| compound | symmetry | system | expt. | method | remark | VBM depth below vacuum [eV] |
|---|---|---|---|---|---|---|
| wurtzite MnTe | P63mc | (11-20) surface, 8.9 Å film | MnTe (P63mc): ionisation energy 5 eV (film, UPS work function plus XPS valence-band maximum) | r2SCAN meta-GGA | not the ground state | 4.94 |
| Sn4GeSe5 | I4 | (100)-oriented surface, film 13.9 angstroms in thickness | - | DFT-LDA | - | 4.55 |